Computed values

1. Tl2HgSiSe4 (I-42m), +2.4% shear strain between [110] and [001]: DFT-HSE06 computed band gap 1.45 eV
2. BiCa2O6Sb (R-3): vdW-DF computed band gap 2.08 eV
3. CdHg4S3Se2 (I4mm): r2SCAN+SOC computed band gap 0.00 eV
4. Al2GaInP4 (Amm2), under biaxial strain of -0.5% in the (001) plane: DFT-HSE06 computed band gap 2.11 eV
5. CuMoTi (P4/nmm): DFT (LDA) computed band gap 0.00 eV
6. CoHf5 (P4/mmm): DFT-PBEsol computed band gap 0.00 eV
7. MnPt (Pmma): LDA (VWN) computed band gap 0.00 eV; vs measured: MnPt (P4/mmm): band gap 0 eV (metallic, no gap)
8. NiV2 (Fmmm): r2SCAN-L computed band gap 0.00 eV